Calculated properties

At the PBEsol+D3 level, MgZn7O8 in R3m, No. 160 shows a formation energy of -1.78 eV per atom. At the DFT (PBEsol) level, MnNiTi2O6 in R3 (remark: not the ground state) shows a maximum local spin moment of 4.210 Bohr magnetons. At the DFT-LDA level, AuAg2Sb3 in Amm2, No. 38 shows a formation energy of 0.16 eV per atom. According to mBJ, InGa3P4 in P-43m, No. 215 (fixed InGa3As4 cell) has a calculated direct band gap of 1.272 eV. According to PBE+U, BaSrHf2O6 in I-42m, No. 121 has a CBM effective mass of 0.63 m_0. According to HSE06@PBE, Li2HfWO6 in R3 (-4.5% uniaxial strain along [0001], other dimensions held) has a calculated energy gap of 5.03 eV. According to DFT (PBE), hexagonal close-packed La has a bulk modulus B of 26 GPa. When La (hexagonal, P63/mmc) is measured, the bulk modulus is 28 GPa. According to vdW-DF2, AuB3O6 in C2, No. 5 (fixed LaB3O6 cell) has an average DOS within approximately ±0.2 eV of the Fermi level of 0.515 states/eV per atom. According to DFT-LDA, CoPt in P63/mmc, No. 194 has a magnetic moment per atom of 1.07 μB per atom. In experiments on CoPt (P4/mmm), the net moment is 1.2 μB/atom. According to DFT (PBE), ZrTiO4 in P-4m2, No. 115 (at 10 gigapascals) (remark: doubtful) has a CBM effective mass of 0.98 m_0. According to DFT (PBEsol), CrTiCN in Cm, No. 8 ([001]–[010] shear strain: +3.6%) has an average DOS within approximately ±0.4 eV of the Fermi level of 0.406 states/eV per atom, a maximum local spin moment of 1.712 Bohr magnetons, a strain-induced change in total energy of 7.053 meV/atom and a shear stress of 6.993 GPa. At the r2SCAN meta-GGA level, Co3PdGe4 in Pm, No. 6 shows a volume per atom of 13.7 Å3/atom. According to r2SCAN meta-GGA, Ge9Si in I-4m2, No. 119 has a volume per atom of 22.6 Å3/atom. At the DFT (PBE) level, TlCuO in Pmmm, No. 47 shows a formation energy of -0.39 eV per atom. According to DFT (PBE), Ti2SiGe in Pmmm has a frequency of the lowest Γ-point optical mode (negative values denote imaginary frequencies) of 81.75 cm-1. According to PW91, MgAu in Pm-3m, No. 221 (fixed LiAu cell) (remark: doubtful) has a mean Fermi velocity ⟨vF⟩ of 13.93 10⁵ m/s. According to DFT (PBEsol), spinel ZnCr2Se4 has a magnetic moment per atom of 0.86 μB per atom. When ZnCr2Se4 (Fd-3m) is measured, the saturation moment per atom is 0.8571 μB (spinel, 2 K, magnetisation). According to DFT (PBEsol), Be4PdZn in F-43m (on the lattice of Be4CuZn) has an average DOS within approximately ±0.2 eV of the Fermi level of 0.160 states/eV per atom. According to r2SCAN meta-GGA, TiReSSe3 in P3m1, No. 156 (fixed NbReSSe3 cell) has a magnetic moment per atom of 0.11 μB per atom. According to rev-vdW-DF2, MgGeO2 in P4mm, No. 99 (at 1.5 gigapascals) has a lattice parameter a of 3.755 Å, a unit cell dimension c of 4.081 Å, a theoretical density of 3.721 g/cm3, a ⟨dNN⟩ of 1.998 Å, a shortest Mg–neighbor distance in the first coordination shell of 1.968 Å and a longest Mg–X distance (X = first-shell neighbor) of 1.968 Å. According to r2SCAN meta-GGA, MnPdP2O7 in C2/c, No. 15 has a magnetic moment per atom of 0.45 μB per atom. According to PBE0@PBE, Ga2AlSb3 in P3m1, No. 156 has a calculated energy gap of 1.48 eV. According to DFT (PBE), ZrO2 in P42/nmc, No. 137 (biaxial ε∥ = -1.2%, (001) plane) has a volume per atom of 11.2 Å3/atom. As measured, unstrained ZrO2 (P42/nmc) has a volume of 11.13 Å³/atom (diffraction). At the HSE06@PBE level, CsTlF3 in Fm-3m, No. 225 shows a calculated direct band gap of 3.801 eV.